Computed values

When B2 ScRh (space group Pm-3m) is calculated with r2SCAN+D3, the average volume per atom is 16.3 Å³/atom. When ScRh (Pm-3m) is measured, the volume is 16.45 Å³/atom (diffraction).

We ran BEEF-vdW on Mn2Al3Si3O11(OH)3 (space group P21/m) and found that its average volume per atom is 9.5 Å³/atom. In experiments on it, the volume is 9.33 Å³/atom (diffraction).

When K2Ca(CO3)2 (space group R-3m) is calculated with r2SCANh, the average volume per atom is 13.6 Å³/atom. As measured, it has a volume of 13.83 Å³/atom (diffraction).

We ran HSE06+D3 on schreibersite (Fe3P) and found that its average volume per atom is 11.5 Å³/atom.